DFT results

HSE06 predicts that NaLiRaSnSe₄ (No. 82) (-1.6% biaxial strain parallel to (001)) has a strain normal to the (001) plane of 1.809 %.

BLYP predicts that MoFeGa (No. 107) (remark: doubtful) has a formation energy of 0.1 eV per atom.

rev-vdW-DF2 predicts that HfZrTiPtS₈ (No. 10) (remark: doubtful: the gap is so narrow that the bands may be inverted) has a mean electron effective mass of 0.53 electron masses.

r2SCAN gives Au₂SiSe₃ (No. 36) a hole mass (harmonic mean over directions) of 0.792 m_e.

MS-PBEl gives lonsdaleite germanium (+4.5% biaxial strain parallel to (112̄0)) a computed band gap of 0.0 eV.

PBEsol predicts that HfGeO4 (I-4m2) has a hole mass (harmonic mean over directions) of 3.714 m_e.

PBEsol gives CdSnBi₂ (No. 225) (under 1.5 GPa) a density of states within about 0.2 eV of the Fermi level of 0.572 states/eV per atom and a mean Fermi velocity of 8.787 10⁵ m/s.

r2SCAN gives GaBN2 (R3m) a mean electron effective mass of 0.43 electron masses.

PBEsol gives Rb₂PbHfSe₄ (No. 10) (remark: doubtful) a static dielectric constant of 30.

PET-OMat-S (machine-learned potential) gives MnPt₃ (No. 123) (remark: not the ground state) a formation energy of -0.3 eV per atom.

HSE06+D3(BJ) predicts that NaHSe (sodium hydrogen selenide) (No. 99) (remark: doubtful: it includes the strain energy of another functional's geometry) has a formation energy of -0.6 eV per atom. When NaHSe (phase not stated) is measured, the formation enthalpy is -27.8 kcal/mol (298 K).

OFR2 predicts that delta′-dititanium nitride (No. 141) has a volume of 12 Å³ per atom. In the lab, it shows a volume of 12.58 Å³/atom (diffraction).

PBEsol predicts that Ga₈N₇Sb (No. 121) has a density of states within about 0.4 eV of the Fermi level of 0.100 states/eV per atom.

PBEsol gives RbPbAs (No. 186) a lowest optical phonon at the zone centre (negative if imaginary) of 25.81 cm⁻¹.

HSE06+D3 gives P (phosphorus) (No. 166) (under uniaxial strain of +2.4% in the [0001] direction) a computed smallest direct gap of 4.172 eV, an energy relative to the unstrained cell of 0.333 meV/atom and a uniaxial stress, positive in tension of 0.178 GPa. Measurements on unstrained P (orthorhombic black phosphorus (A17), Cmce) find a band gap of 0.35 eV.

PBEsol predicts that Au₃NO₃Se (No. 161) has an elastic constant C13 of 42.45 GPa, an elastic constant C33 of 76.15 GPa, an elastic constant C44 of 14.51 GPa, a Poisson's ratio (Hill average) of 0.406, a longitudinal speed of sound in a polycrystal of 2.705 km/s and a transverse speed of sound in a polycrystal of 1.075 km/s.

WC gives a 2D sheet of TiCl₃ (titanium trichloride) (uniaxial Δa/a0 = +2%, with a the shortest lattice vector) a work function of 5.1 eV.

r2SCAN predicts that Ti2TaFe (P4/mmm) has a lattice constant a of 2.971 Å, a lattice constant c of 6.872 Å, a density of 9.104 g/cm³ and a mean distance to the nearest neighbour of 2.639 Å.

PET-OMAD-S (machine-learned potential) gives Li₃Y₃Pd₂PtSi₃ (No. 8) (Cm-ordered) a volume of 16 Å³ per atom.

r2SCAN-L gives Ir2CoAl3 (P4/mmm) a volume of 13 Å³ per atom.

PET-OMat-S (machine-learned potential) predicts that MgScIn₆ (No. 123) has a formation energy of -0.2 eV per atom.

HSE06+D3 gives C₂₀H₁₈ (No. 5) (+3.6% biaxial strain parallel to (001)) a lattice constant a of 12.39 Å, a lattice constant b of 4.732 Å, a lattice constant c of 12.88 Å, a density of 1.228 g/cm³, a mean distance to the nearest neighbour of 1.116 Å and a shortest distance from C to its first shell of neighbours of 1.083 Å. Experimentally, C20H18 (C2) has a = 12.057, b = 4.742, c = 13.08 Å (single crystal, 130 K, single-crystal X-ray diffraction, on the paper's own axes).

r2SCAN+D4 predicts that SO₃ (sulfur trioxide) (No. 14) ([001]–[010] shear strain: +6.75%) has a hole mass (harmonic mean over directions) of 3.705 m_e and a median energy of the optical transitions of 11.61 eV.

HSE06 gives Zn₅HgSe₃Te₃ (No. 156) ([112̄0]–[11̄00] shear strain: +4.5%) a computed smallest direct gap of 1.047 eV, an energy relative to the unstrained cell of 3.862 meV/atom and a shear stress of 1.012 GPa.

LDA predicts that Fe₇InN₂ (No. 225) (+1.5% biaxial strain parallel to (001)) has a computed band gap of 0.0 eV.

PBEsol predicts that Y5Rh2O12 (C2/m) (remark: doubtful: the smearing may have much effect on the result) has a net magnetic moment of 0.1 μB per atom.

r2SCAN gives PtCo₃Al₄ (No. 123) (under uniaxial strain of -0.75% in the [110] direction) a reflectance at 589 nm of 46.32 %, a refractive index at 589 nm of 2.521, an extinction coefficient at 589 nm of 2.527, a refractive index at 193 nm of 2.380 and an extinction coefficient at 193 nm of 2.135.

LC-ωPBE predicts that Ba4Ta2O9 (P63/m) (at 8 GPa) has a computed smallest direct gap of 11.28 eV.

SevenNet-0 (machine-learned potential) predicts that NbNiSi (No. 74) has a lowest optical phonon at the zone centre (negative if imaginary) of 86.60 cm⁻¹.

r2SCAN gives In₃P₂Sb (No. 139) (under 2 GPa) a change in volume of -2.663 %.

WC predicts that Sc₂RuAlO₆ (No. 148) has a net magnetic moment of 0.1 μB per atom.

PBEsol predicts that Ti₄NbCN₄ (No. 160) has a volume of 10 Å³ per atom.